Simulation summary

| Compound | Space group | Method | Result | experiment |
|---|---|---|---|---|
| trigonal Hf₃Pt₂CoSe₁₂ | No. 162 | r2SCAN+rVV10 | energy of formation -0.9 eV/atom | - |
| orthorhombic iron(III) oxide-hydroxide (FeO(OH)) | No. 43 | r2SCAN+U | energy of formation -1.5 eV/atom | FeO(OH) (Pnma): formation enthalpy = -560.8 kJ/mol (powder, 298.15 K, acid-solution calorimetry) |
| tetragonal Al₄Re₃Mo | No. 99 | GGA-PBE | net moment 0.0 μB/atom | - |
| tetragonal MnNbAs | No. 129 | r²SCAN | energy of formation -0.5 eV/atom | - |
| monoclinic Be₂Tl₃Br₁₁ | No. 5 | r2SCAN+rVV10 | net moment 0.0 μB/atom | - |
| Rh2TiAl | Fm-3m | r²SCAN | volume 14 Å³/atom | - |
| tetragonal Ni₂Mg₂H | No. 123 | r²SCAN | net moment 0.0 μB/atom | - |
| orthorhombic rubidium ferrite (RbFeO₂) | No. 46 | r2SCAN linear response, Monte Carlo | Néel temperature by linear response 1039 K | - |
| tetragonal Cr₂BaAs₂ | No. 139 | r²SCAN | bulk modulus 55 GPa | - |
| tetragonal strontium diazide (Sr(N₃)₂) | No. 97 | a fit to the RPA's screening (on r2SCAN's bands) | inverse range of the screening 1.35 Å⁻¹ | - |
| tetragonal Ni₂CeB₂N | No. 139 | GGA-PBEsol | log10 of the Kondo temperature in K 3.7; share of the time for which Ce's 4f shell is empty, in the Kondo model 41 %; mean strength of the 4f shell's mixing over the 3 eV below the Fermi level 188 meV | - |
| triclinic CoSrKF₆ | No. 2 | r2SCAN+U | volume 14 Å³/atom | - |
| BaSrMnGaO5 | Cm | r2SCAN+U+rVV10 | calculated band gap 1.4 eV | - |
| monoclinic FeMnCoF₆ | No. 8 | r2SCAN+U | energy of formation -2.6 eV/atom | - |
| trigonal Fe₃KGeO₇ | No. 143 | r²SCAN | net moment 0.4 μB/atom | - |
| monoclinic Hf₄Cs₂O₉ | No. 11 | r2SCANh | calculated band gap 5.3 eV | - |
| MnNiAl2 | I4/mmm | r²SCAN | calculated band gap 0.0 eV | - |
| trigonal Th₂AsN₂ | No. 164 | r²SCAN | largest atomic moment 0.29 μB; magnetisation 0.05 T; size of the spin polarisation at Fermi level 32 %; lead of parallel spins over the best other order 6 meV per magnetic atom | - |
| Na3YP6O18 | P312 | r²SCAN | energy of formation -2.5 eV/atom | - |
| orthorhombic Ir₂Rh₂Ba₂B | No. 44 | r²SCAN | volume 20 Å³/atom | - |
| thallous fluoride-I | - | r2SCAN+rVV10 | energy of formation -1.9 eV/atom | TlF (Pbcm): formation enthalpy = -324.7 kJ/mol (298 K) |
| orthorhombic MnK₂Se₂ | No. 72 | HSE | calculated band gap 3.1 eV | - |
| LiZnGaSe3 | Cm | r²SCAN | energy of formation -1.0 eV/atom | - |
| monoclinic Ni₅Ta₂ | No. 12 | GGA-PBE | volume 13 Å³/atom | - |